Simulation summary

| Formula | Symmetry | lab value | Method | Result |
|---|---|---|---|---|
| SrZnB2O5 | C2 | - | r²SCANh | volume 11.8 Å³ per atom |
| orthorhombic Mg2Cu3O5 | Cmmm, No. 65 | - | r²SCAN+U | formation energy -1.42 eV per atom |
| hexagonal BeNaSb | P6_3/mmc, No. 194 | density = 3.71 g/cm³ (Ni2In type, directly measured density) | hybrid DFT (HSE06) | theoretical least direct gap 2.12 eV; density 3.69 g/cm³; energy above competing phases -4 meV/atom |
| cubic ordered In0.875Al0.125Sb (311) | F-43m, No. 216 | - | r²SCAN+rVV10 | surface energy 0.65 J/m² |
| KAuS | Cmcm | volume = 26.89 Å³/atom (diffraction) | rev-vdW-DF2 | volume 27.1 Å³ per atom |
| Zn3Te2Se | Cc | - | DFT (r2SCAN) | theoretical Kane energy of the transition across the least direct gap 4.41 eV |
| Hf2ZrN | Cmmm | - | DFT (r2SCAN) | volume 17.6 Å³ per atom |
| tetragonal GaCuSiSe4 | I-4, No. 82 | GaCuSiSe4 (tetragonal): density = 4.71 g/cm³ (calculated from X-ray cell) | DFT (r2SCAN) | density 4.86 g/cm³; energy above competing phases 8 meV/atom; cohesive energy 3.62 eV/atom |
| TaMn2Pt9 | P4/mmm | - | DFT (r2SCAN) | magnetic moment 0.82 μB per atom |
| monoclinic ZnCd2S3 | Cc, No. 9 | - | AMSET without the carriers' screening of phonons (r²SCAN's bands fitted to HSE06's, with spin-orbit coupling) | share of polar phonons in the pure crystal's scattering of holes at 600 K 92 %; ratio of the best axis's peak power factor with holes at 600 K by AMSET to the worst axis's at that doping 1.1; peak power factor with holes at 600 K by AMSET along the best axis 15.2 μW/(cm K²); conductivity with 10¹⁹ holes per cm³ at 600 K by AMSET 11 S/cm; mobility with 10¹⁹ holes per cm³ at 600 K by AMSET 7 cm²/(V s) |
| cubic Ru7Sc4Ge6 | Im-3m, No. 229 | - | DFT (r2SCAN) | shear modulus 85 GPa; Young's modulus 218 GPa |
| tetragonal Mn3P | I-4, No. 82 | - | DFT (r2SCAN) | magnetic moment 0.00 μB per atom |
| monoclinic V4Mn5O12 | C2/c, No. 15 | - | HSE06, on the structure from r²SCAN+U, of the electrons alone, at long wavelengths | refractive index 2.270; birefringence 0.176 |
| trigonal ordered CdTe0.2Se0.8 (11-21) | P3m1, No. 156 | - | r²SCAN+rVV10 | surface energy 0.45 J/m² |
| orthorhombic MgSrBaSb2 | Cmc2_1, No. 36 | - | r²SCAN+rVV10 | magnetic moment 0.00 μB per atom |
| orthorhombic NiCuGeO4 | Imma, No. 74 | - | r²SCAN+U | volume 10.2 Å³ per atom |